Calculated properties

Calculations on the (110) surface of face-centered cubic copper (9.0 Å film) with PBE+D3 yield a work function of 4.35 eV. As measured, it has a work function of 4.48 eV (fcc, single crystal, (110) face, photoemission).

With WC, we obtain for the (100) surface of LiCoPO4 in I-4 (11.9 Å film) an ionization energy of 5.48 eV.

With PBE+D3(BJ), we obtain for monoclinic MoWSe₂Te₂ in Pm a lattice constant a of 5.849 Å, a lattice constant b of 3.384 Å, a lattice constant c of 6.955 Å, a density of 8.627 g/cm³, a mean distance to the nearest neighbour of 2.591 Å and a β of the conventional cell of 104.3 °.

With DFT-PBE, we obtain for the (0001) surface of hexagonal SnGe in P-6m2 (7.2 Å film, hydrogen-capped) a work function of 4.54 eV.

Calculations on a neutral vacancy on the O sublattice (VO) (site 7 of 8) in triclinic Ge₂SnSiO₈ in P1 (36-atom cell) with DFT-PBEsol yield a largest shift of a host atom of 0.482 Å.

Calculations on a Bi-on-Hf substitution (BiHf) in triclinic Zr₂HfSe₆ in P-1 (1 in 4) with PBE+D3(BJ) yield a computed widest gap near the Fermi level of 0.209 eV and a computed gap between filled and empty levels of 0.000 eV.

Calculations on the (100) surface of monoclinic CoRh in C2/m (8.3 Å film) with DFT-PBEsol yield a density of states within about 0.2 eV of the Fermi level of 1.432 states/eV per atom, a spin polarisation near the Fermi level of -11.86 % and a largest spin moment on one atom of 1.917 μB.

Calculations on Zr substituting for Ti in TiFeSb in F-43m (1 in 8) with DFT-PBE yield a density of states within about 0.4 eV of the Fermi level of 0.853 states/eV per atom, a spin polarisation near the Fermi level of -64.18 %, a net spin moment of the cell of 7.419 μB and a largest spin moment on one atom of 1.417 μB.

With DFT-PBE, we obtain for Heusler SnNi₂Mg a density of states within about 0.2 eV of the Fermi level of 0.514 states/eV per atom and a mean Fermi velocity of 6.399 10⁵ m/s.

With MACE-MPA-0 (machine-learned potential), we obtain for coloradoite (mercuric telluride) a volume of 37.1 Å³/atom. In the lab, it shows a volume of 34.01 Å³/atom (diffraction).

With DFT-PBE, we obtain for the (010) surface of CoNiF4 in Cmmm (6.7 Å film) a work function of 5.99 eV.

Calculations on trigonal VHf₂N₃ in P-3m1 with DFT-PBEsol yield a density of states within about 0.4 eV of the Fermi level of 0.498 states/eV per atom.

With PBE+D3(BJ), we obtain for a nanosheet of monoclinic WTaS₃Se in C2/m (1 layer) (remark: doubtful) a work function of 5.54 eV.

With PBE+D3(BJ), we obtain for MoSeTe in R3m a lowest optical phonon at the zone centre (negative if imaginary) of 139.0 cm⁻¹.

Calculations on tetragonal GeS₂ (germanium(IV) sulfide) in P4₂/nmc with PBE+D3 yield a computed band gap of 1.03 eV. Experiment gives GeS2 (phase not stated) a band gap of 3.4 eV.

Calculations on N substituting for O in HfO2 in P42/nmc (1 in 16) with DFT-r2SCAN yield a substitution energy of 5.70 eV.